With PBEsol, harmonic, on the crystal relaxed again in that, we obtain for rock-salt TiN (Fm-3m) (remark: without LO-TO splitting) a highest zone-center phonon of 535 cm-1.

With BLYP, we obtain for L12 NbRh3 a volume of 15.4 Å³/atom. In the lab, NbRh3 (Pm-3m) shows a volume of 14.34 Å³/atom (diffraction).

Calculations on B1 RbCl with HSE06 yield an electronic permittivity of 2.20. Experimentally, it has an electronic permittivity of 2.19.

Calculations on hexagonal YAuGe (No. 186) with vdW-DF2 yield a lattice constant a of 4.599 Å and a lattice constant c of 7.627 Å. Experimentally, it has a = 4.41, c = 7.309 Å (diffraction).

Calculations on B2 TiRu (No. 221) with RPBE yield a lattice constant a of 3.101 Å. In experiments on TiRu (Pm-3m), a = 3.06 Å.

With MS2, we obtain for orthorhombic ZnSiN2 a formation energy of -0.80 eV/atom.

With BEEF-vdW, we obtain for orthorhombic CrCl2 (No. 58) a volume of 25.6 Å³/atom. When CrCl2 (Pnnm) is measured, the volume is 22.88 Å³/atom (diffraction).

With optB88-vdW, we obtain for tetragonal Heusler Rh2FeSn a magnetic moment of 0.97 μB/atom. Measurements on it find a saturation moment per atom of 0.76 μB (tetragonally distorted Heusler, from low-field study).